In the lab, NbAs2 (C2/m) shows a volume of 18.01 Å³/atom (295 K, diffraction). niobium diarsenide (I4/mmm, tetragonal) was studied in vdW-DF, where its volume equals 18.4 A^3/atom.
CoPdB (Fdd2, orthorhombic) was studied in DFT-PBE, where its total magnetic moment per atom equals 0.00 μ_B/atom.
In3Ga3S2Se4 (Cm, monoclinic) was studied in HSE06@PBE, where its calculated band-gap energy equals 1.45 eV.
ordered Ga0.75Al0.25As0.5Sb0.5 (Cm, monoclinic) was studied in DFT (r2SCAN), where its volume equals 25.8 A^3/atom.